Compound, Symmetry, System, measured, Theory, Calculated VBM–CBM gap [eV]
tetragonal BeO (beryllium oxide), "P4_2/mnm, #136", +1% equibiaxial strain in (001), "unstrained BeO (bromellite, P63mc): band gap = 10.2 eV", PBE0@PBE, 9.7
monoclinic ordered In0.5Al0.5Se0.25S0.75, "Cm, #8", "60% unlike-species pairs, Cm ordering", -, MVS, 0.5
A15 V3Ge, -, shear strain of +1.8% between the [110] and [001] directions, "unstrained V3Ge (A15, Pm-3n): band gap = 0 eV (a metal, no gap)", DFT-r2SCAN, 0.0
orthorhombic NaAgIn2Se4 (sodium silver indium selenide), "Aem2, #39", -, -, r2SCANh, 1.1
Ruddlesden–Popper Nb2SrLi2O7, "I4/mmm, #139", -0.5% equibiaxial strain in (001), -, DFT-r2SCAN, 2.0
orthorhombic ordered Sn0.5Ge0.5Se, "Pmn2_1, #31", +0.5% axial strain in the [100] direction, -, DFT (LDA), 0.5
rhombohedral Pb4GeS2Se3, "R-3m, #166", lattice fixed to that of Pb4SnS2Se3, -, DFT-r2SCAN, 0.6
tetragonal ordered Zr0.5Ti0.5FeIrAl, "P-4m2, #115", -, -, DFT-r2SCAN, 0.5
tetragonal VMn2Si (vanadium manganese silicide), "P4/mmm, #123", +3% equibiaxial strain in (001), -, DFT-PBEsol, 0.0
Nb3VMoC5, Cm, -, -, DFT-PBEsol, 0.0
trigonal ordered ReS0.4Se0.8Te0.8, "P3m1, #156", -, -, DFT (LDA), 0.0
MoCo2CuAl4, R-3m, -, -, DFT-HSE06, 0.0
hexagonal Y2Ir6Al3B (yttrium iridium aluminum boride), "P-6m2, #187", -, -, DFT-PBEsol, 0.0
rhombohedral Pb5SnZnSe7 (lead tin zinc selenide), "R3m, #160", pressure: 6 GPa, -, DFT-PBEsol, 0.0
C6H7FO3, P1, at 1 GPa, -, HSE06+D3, 6.8
tetragonal LuPt2Al2 intermetallic, "P4/nmm, #129", -, -, SG4, 0.0
tetragonal CaPtPdGe2 (calcium platinum palladium germanide), "I-4m2, #119", lattice fixed to that of CaCoPdGe2, -, DFT-HSE06, 0.0
cubic C4H12Br4FeP, "F-43m, #216", "(001)-plane biaxial strain: +2%, cell clamped out of plane", -, HSE06+D3, 3.3
PtSnSe3, C2/m, +1.8% shear strain between [100] and [010], -, r2SCAN+rVV10, 1.0
orthorhombic Fe6Mg2SnPb3 intermetallic, "Imm2, #44", pressure: 9 GPa, -, HSEsol, 0.0
BiNi2GaO6, R3, -, -, DFT-PBEsol, 0.0
rock-salt SrO, Fm-3m, -, band gap = 5.7 eV, DFT-HSE06, 4.8
monoclinic Lu2Cr2C3 (lutetium chromium carbide), "C2/m, #12", -, -, r2SCAN-L, 0.0
monoclinic Pt2Ni3Al5 intermetallic, "C2/m, #12", "(001)-plane biaxial strain: +3%, cell clamped out of plane", -, DFT-HSE06, 0.0
trigonal ordered GaTe0.5S0.5, "P3m1, #156", "17% unlike-species pairs, P3m1 ordering", -, HSE06+D3, 0.8
rhombohedral NiZrO3 (nickel zirconium oxide), "R-3, #148", lattice fixed to that of NiTiO3, -, DFT-HSE06, 4.2
tetragonal Ba2TiNbO6 (barium titanium niobium oxide), "P4/mmm, #123", shear strain of +3.38% between the [100] and [001] directions, -, r2SCAN+rVV10, 0.0
trigonal MnN2Se2, "P-3m1, #164", +3% equibiaxial strain in (0001), -, vdW-DF2, 0.0
monoclinic ordered SrCaMg0.5Cd0.5P2, "Cm, #8", +1% axial strain in the [100] direction, -, evGW0@PBEsol, 2.1
tetragonal ordered In0.6Ga0.4Sb, "I-4m2, #119", shear strain of +1.5% between the [110] and [001] directions, -, DFT-r2SCAN, 0.0
trigonal Co3CuMg2 intermetallic, "P3m1, #156", pressure: 4.5 GPa, -, GAM, 0.0
orthorhombic FeMn2Si2 (iron manganese silicide), "Immm, #71", lattice fixed to that of FeTi2Si2, -, vdW-DF-cx, 0.0